## AuSe (space group C2/m)
rev-vdW-DF2 results
theoretical band gap: 0.00 eV
lab value: band gap = 0.7 eV (β, bulk)

## shandite Sn2Co3S2
PBE+D3 results
volume per atom: 15.1 A^3/atom
lab value: volume = 15.54 Å³/atom (diffraction)

## alpha-CoI2
BLYP results
remark: it relaxed far from the starting structure
Co spin magnetic moment ms: 2.36 μ_B

## anti-ReO3 Cu3N
PBE0 results
unit-cell parameter a: 3.819 Å
lab value: a = 3.813 Å (anti-ReO3 type)

## AlTi3C2 (space group P63/mmc)
vdW-DF-cx results
remark: without LO-TO splitting
highest optical phonon frequency at Γ: 670 cm^-1
lab value: highest zone-centre phonon = 663 cm⁻¹ (by Raman scattering)

## C15 Cu2Mg
r2SCAN0 results
unit-cell parameter a: 7.011 Å
lab value: a = 7.044 Å (cubic)

## KF (space group Fm-3m)
PBEsol results
high-frequency dielectric constant ε∞: 2.02
lab value: electronic permittivity = 1.84 (rocksalt, long-wavelength electronic)

## rock salt EuS (space group Fm-3m)
HSE06 results
νTO(Γ): 169 cm^-1
lab value: zone-centre TO phonon = 186.5 cm⁻¹ (cubic, 2 K, IR measurement)

## NiPS3 (space group C2/m)
rev-vdW-DF2 results
formation enthalpy: -0.28 eV/atom

## rhombohedral FeBiO3 (space group R3c)
PBEsol results
B0: 115 GPa
lab value: bulk modulus = 100 GPa (powder, synchrotron XRD in a diamond anvil cell at room temperature)

## Li2MoO6Te (space group P21/c)
r2SCAN0 results
theoretical minimum direct energy gap: 5.45 eV

## Co2B (space group I4/mcm)
r2SCANh results
unit-cell parameter a: 4.911 Å
cell parameter along the c axis: 4.273 Å
lab value: a = 5.014, c = 4.219 Å (Guinier powder XRD)

## Mn2BaP2 (space group I4/mmm)
PBE+U results
c33: 78.4 GPa
c44: 16.0 GPa
c66: 33.2 GPa

## C15 HfCo2 (space group Fd-3m)
AM05 results
net magnetization: 0.15 μ_B/atom

## Ag2Lu (space group I4/mmm)
HSE06 results
unit-cell parameter a: 3.673 Å
cell parameter along the c axis: 9.195 Å
lab value: a = 3.628, c = 9.113 Å (MoSi2 type)

## hexagonal YSi2
PBE results
formation enthalpy: -0.54 eV/atom

## 3R-InAgO2, r2SCAN-optimized structure
LAK results
theoretical band gap: 0.99 eV
lab value: band gap = 1.9 eV (α, delafossite)

## InTe (space group Fm-3m)
r2SCAN0 results
remark: the same as its TO mode, since it is a metal in this method
Γ-point LO phonon wavenumber: 80.0 cm^-1

## α-AlNa3F6
r2SCAN results
formation enthalpy: -3.39 eV/atom
lab value: formation enthalpy = -758 kcal/mol, or -3.29 eV/atom (298 K)

## KClO4 (space group Pnma)
PBE results
static dielectric constant: 8.0
lab value: static permittivity = 5.9 (orthorhombic)

## chalcopyrite CuAlS2 (space group I-42d)
r2SCAN+rVV10 results
atomization energy per atom: 4.48 eV/atom

## Cr2ZnO4 (space group Fd-3m)
HSE06 results
shear modulus of a randomly oriented polycrystal: 84.1 GPa
orientation-averaged Young's modulus: 221 GPa
isotropic Poisson's ratio: 0.316
c11: 287 GPa
c12: 157 GPa
c13: 157 GPa

## zinc blende InAs
RPBE results
νTO(Γ): 193 cm^-1
lab value: zone-centre TO phonon = 217.3 cm⁻¹ (zinc blende, 300 K, Raman scattering)

## CdEuGeS4 (space group Ama2)
revPBE+D3 results
unit-cell parameter a: 9.996 Å
cell length b: 9.893 Å
cell parameter along the c axis: 6.440 Å